Calculated properties

(103) CdZnSn₂As₄ surface in I4̄ by r²SCAN+rVV10 → surface energy 0.8 J/m²
Mo₃Ni in Pm3̄n by r²SCAN, from the Fermi surface → mean plasma frequency 4.92 eV
CdSb2F8 in C2/c by optB86b-vdW → magnetic moment 0.0 μB per atom
Sc4TaN5 in Immm by r²SCAN → plasma energy in r2SCAN 4.59 eV, resistivity at 300 K of a square wire 8 nm wide in r2SCAN 37.3 μΩ cm, phonon-limited resistivity at 77 K by Ziman's formula in r2SCAN 7.51 μΩ cm, Drude lifetime of the electrons at 300 K in r2SCAN 5.0 fs, rise of the phonon-limited resistivity with temperature at 300 K in r2SCAN 0.391 % per K, ratio of the highest to the lowest resistivity by direction in r2SCAN 3.70
Pb₂O₃ in P2₁/c by GGA-PBEsol → bulk modulus 77 GPa
Sc₂CoCuSn₂ in P3m1 by r²SCAN → density 6.58 g/cm³, energy above competing phases 40 meV/atom, cohesive energy 4.34 eV/atom, states at Fermi level 0.44 per eV per atom
YFe₅Si₃ in P4/mmm by r²SCAN → density 6.10 g/cm³, energy above competing phases 35 meV/atom, cohesive energy 4.99 eV/atom, states at Fermi level 0.51 per eV per atom
(131) Ti₄SiN₂ surface in Cmcm by r²SCAN → surface energy 2.0 J/m²
Hf₂Pd in I4/mmm by r²SCAN+rVV10 → density 13.50 g/cm³, energy above competing phases -48 meV/atom, cohesive energy 6.49 eV/atom, states at Fermi level 0.55 per eV per atom
Cu2SiTeSe2 in Imm2 by r²SCAN with the gap of HSE06, with independent particles → film's extinction coefficient k at 365 nm 1.11, film's refractive index n at 365 nm 3.55
Al₂HfF₆ in P3̄m1 by HSE06+D3 → magnetic moment 0.0 μB per atom
GaAlN2 in Pmc21 by r²SCAN → lattice thermal conductivity along a at 300 K by the Boltzmann equation in r2SCAN 157.15 W/(m K), lattice thermal conductivity along b at 300 K by the Boltzmann equation in r2SCAN 124.55 W/(m K), lattice thermal conductivity along c at 300 K by the Boltzmann equation in r2SCAN 124.42 W/(m K), free path beyond which half of the heat is carried at 300 K by the Boltzmann equation in r2SCAN 654.6 nm, mean lattice thermal conductivity with one isotope of each element at 300 K by the Boltzmann equation in r2SCAN 142.69 W/(m K), share of the heat-carrying phonons' scattering that is by four-phonon collisions at 300 K by the Boltzmann equation in r2SCAN 2.1 %
Zn₂NiTa₂O₈ in C2/c by r²SCAN with independent particles and HSE06's gap, where absorption reaches 1 per μm (remark: by direct transitions alone, 0.45 eV above the indirect gap) → photon energy at which absorption reaches 1 per μm 5.21 eV
CaPrSi3 in P21/m, (111) surface by r²SCAN → surface energy 0.8 J/m²
Co₂Ga₂Ge in P3̄m1 by r²SCAN, from the Fermi surface → mean plasma frequency 4.71 eV
Ti₂ReHg in Fm3̄m by r²SCAN+rVV10 → shear modulus 54 GPa, Young's modulus 148 GPa
(110) zinc-blende GaAs surface in F4̄3m by r²SCAN+rVV10 → surface energy 0.9 J/m²; vs experimental value: surface energy 0.86 J/m² (zinc-blende, (110) face)
Sr(N₃)₂ in Fddd, wavelength: 589 by HSE → refractive index at 589 nm on HSE06's bands 1.88, birefringence at 589 nm on HSE06's bands 0.639
(21̄1̄2) LaHfSbO₆ surface in P312 by r²SCAN → surface energy 1.1 J/m²
(101̄3) Y₂MgS₃ surface in P3̄m1 by r²SCAN → surface energy 0.8 J/m²
Sb₂SeBr in R3̄m by r²SCAN+rVV10 → lattice thermal conductivity in its best direction at 300 K by the Boltzmann equation in r2SCAN 2.03 W/(m K), rise in the lattice thermal conductivity in r2SCAN with dispersion forces at 300 K with one isotope of each element 0.41 %
Hf₂AlSi in Amm2 by r²SCAN → volume 18 Å³ per atom
BaMgGe in P4/nmm by r²SCAN → volume 29 Å³ per atom; vs experimental value: volume 28.42 Å³/atom (diffraction)
Sm₂MnTiO₆ in P2₁/c by Boltzmann equation in r²SCAN+U → share of the lattice thermal conductivity that is tunnelling between modes at 300 K by the Boltzmann equation in r2SCAN+U 12.16 %, mean width of the phonons, as a share of their frequency, at 300 K by the Boltzmann equation in r2SCAN+U 3.20 %